DFT results

formula & symmetry & case & theory & result & expt. \\
\hline
Rb3Ga5Al4 & I-4m2 & - & DFT (r2SCAN) & calculated band gap 0.20 eV & - \\
CdSnTeO6 & P312 & - & DFT (r2SCAN) & high-frequency dielectric constant ε$_{∞}$ (r2SCAN) 3.84 & - \\
LiZrNi$_{2}$ & Fm$\bar{3}$m, No. 225 & - & DFT (r2SCAN) & solar-weighted absorptance of a planar surface 39 %; localised surface plasmon Q factor (−ε$_{1}$/ε$_{2}$) for 350 nm light 0.19; R at 350 nm 49 %; T$_{vis}$ (daylight, 10 nm thick film) 30 %; reflectance contrast between polarisations at 350 nm 0 points; median-to-maximum ratio of the plasma frequencies along the three principal axes 1 & - \\
PaGa$_{3}$ & I4/mmm, No. 139 & - & DFT (r2SCAN) & crystallographic density D$_{x}$ 9.24 g cm⁻³; cohesive energy per atom 3.92 eV/atom; DOS(E$_{F}$) 0.799 per eV per atom & - \\
ScVNi3Pt3 & P63/mmc & - & DFT (r2SCAN) & average volume per atom 13.6 Å^3/atom & - \\
HfAl2B6 & P6/mmm & - & DFT-PBEsol & magnetic moment 0.00 μB per atom & - \\
PaBeC & Cmcm & - & DFT (r2SCAN) & average volume per atom 14.5 Å^3/atom & - \\
Ru$_{2}$GaAl$_{2}$ & I4/mmm, No. 139 & wavelength: 633, thickness: 10 & r2SCAN, for the best-conducting or the mean polarisation & energy of the first plasmon for the polarisation of highest conductivity or averaged over polarisations 1.27 eV & - \\
La$_{2}$Ir$_{2}$I & P$\bar{6}$m2, No. 187 & - & DFT-PBEsol & ρ$_{max}$/ρ$_{min}$ over crystal directions 4.96; phonon-limited electrical resistivity at 300 K in the lowest-resistivity direction 95.80 uOhm cm; resistivity of a square wire of width 8 nm at 300 K 118.6 uOhm cm & - \\
PdIn & P6/mmm & - & r2SCAN+rVV10 & E$_{form}$ -0.54 eV/atom & PdIn (Pm-3m): formation enthalpy = -122.8 kJ/mol (powder, 320 K, liquid-tin solution calorimetry) \\
TlLa$_{2}$IO$_{8}$ & C2/m, No. 12 & - & DFT (r2SCAN) & calculated band gap 2.02 eV & - \\
Na$_{3}$TlBr$_{3}$Cl & Pm$\bar{3}$m, No. 221 & - & r2SCAN+rVV10 & average volume per atom 28.8 Å^3/atom & - \\
Cs$_{2}$SnBi$_{2}$ & Ibam, No. 72 & - & r2SCAN+rVV10 & crystallographic density D$_{x}$ 5.47 g cm⁻³; energy above the convex hull of competing phases 6 meV per atom; cohesive energy per atom 2.46 eV/atom & - \\
P$_{2}$TeO$_{7}$ & P$\bar{1}$, No. 2 & - & rev-vdW-DF2 & average volume per atom 12.8 Å^3/atom & - \\
gamma-lithium aluminate & - & - & DFT (r2SCAN) & average volume per atom 10.4 Å^3/atom & volume = 10.43 Å³/atom (345 K, diffraction) \\
RaAu$_{2}$ & P6/mmm, No. 191 & - & DFT (r2SCAN) & magnetic moment 0.00 μB per atom & - \\
TlMgTa2O6 & R3 & wavelength: 633, thickness: 200 & DFT (r2SCAN) & CIE b* -14; chroma 14; solar-weighted absorptance of a planar surface 78 %; T$_{vis}$ (daylight, 200 nm thick film) 40 %; spectral width of the hyperbolic region 0.00 eV; reflectance contrast between polarisations at 633 nm 3 points & - \\
Ge$_{7}$SiAs$_{8}$Se$_{8}$ & Fdd2, No. 43 & - & r2SCAN+rVV10 & average volume per atom 25.6 Å^3/atom & - \\
K$_{2}$Au$_{2}$SbTe & P$\bar{6}$m2, No. 187 & - & r2SCAN+rVV10 & crystallographic density D$_{x}$ 6.48 g cm⁻³; energy above the convex hull of competing phases 53 meV per atom; cohesive energy per atom 3.03 eV/atom; DOS(E$_{F}$) 0.46 per eV per atom & - \\
NaScS$_{2}$ & P6$_{3}$/mmc, No. 194 & temperature: 300, bands: hse06, carriers: holes, doping: 19 & derived from HSE06 and from r2SCAN's bands fitted to HSE06's (with spin-orbit coupling) & calculated E$_{g}$^SOC 2.67 eV & - \\
Ta$_{8}$Ni$_{8}$GeSi$_{7}$ & Pm, No. 6 & - & DFT (r2SCAN) & elastic shear modulus 98 GPa; Young's modulus 258 GPa & - \\
Li$_{3}$TaS$_{4}$ & I$\bar{4}$2m, No. 121 & - & r2SCAN+rVV10 & average volume per atom 21.3 Å^3/atom & - \\
glaserite-type Tl2MoO4 & P-3m1 & - & r2SCAN, averaged at 300 K & avg. m$_{h}$* 2.13 mₑ & - \\
Cs2RbLuF6 & P21/c & - & DFT (r2SCAN) & crystallographic density D$_{x}$ 4.87 g cm⁻³; energy above the convex hull of competing phases -10 meV per atom; cohesive energy per atom 4.74 eV/atom & - \\
antifluorite potassium sulfide & - & - & r2SCAN+rVV10 & average volume per atom 33.2 Å^3/atom & volume = 33.65 Å³/atom (diffraction) \\
Ge$_{2}$ICl$_{3}$ & Cm, No. 8 & gap: HSE06, wavelength: 589, thickness: 500 & r2SCAN with independent particles and HSE06's gap & difference in optical absorption threshold between polarizations 2.31 eV; theoretical maximum solar cell efficiency for a film 500 nm thick 29.2 %; electronic contribution to the relative permittivity at the independent-particle level 4.32 & - \\
Rb$_{2}$H(OH) & Cm, No. 8 & - & r2SCAN+rVV10 & magnetic moment 0.00 μB per atom & - \\
HgCd(SeCN)$_{4}$ & I$\bar{4}$, No. 82 & - & DFT (r2SCAN) & crystallographic density D$_{x}$ 3.79 g cm⁻³; energy above the convex hull of competing phases 392 meV per atom; cohesive energy per atom 4.13 eV/atom & - \\
ReAlSi & Pnma & - & a learned potential, on a structure that the potential relaxed and DFT didn't & V$_{MLIP}$ (MLIP-relaxed geometry, not DFT-relaxed) 13.41 Å^3/atom; MLIP formation energy (MLIP-relaxed structure, no DFT relaxation) -0.435 eV/atom; energy relative to competing phases from a machine-learning potential, on a geometry optimized with the potential but not with DFT 39 meV per atom & - \\
LiMgGa$_{4}$ & P$\bar{6}$m2, No. 187 & - & DFT-PBEsol & PBEsol (∂P/∂T)_V at 300 K 3.45 MPa/K & - \\
Rb2PtI6 & Fm-3m & - & r2SCAN+rVV10 & crystallographic density D$_{x}$ 5.33 g cm⁻³; energy above the convex hull of competing phases -55 meV per atom; cohesive energy per atom 2.71 eV/atom & - \\
K$_{4}$BaBi$_{2}$ & R3m, No. 160 & - & DFT (r2SCAN) & E$_{form}$ -0.66 eV/atom & - \\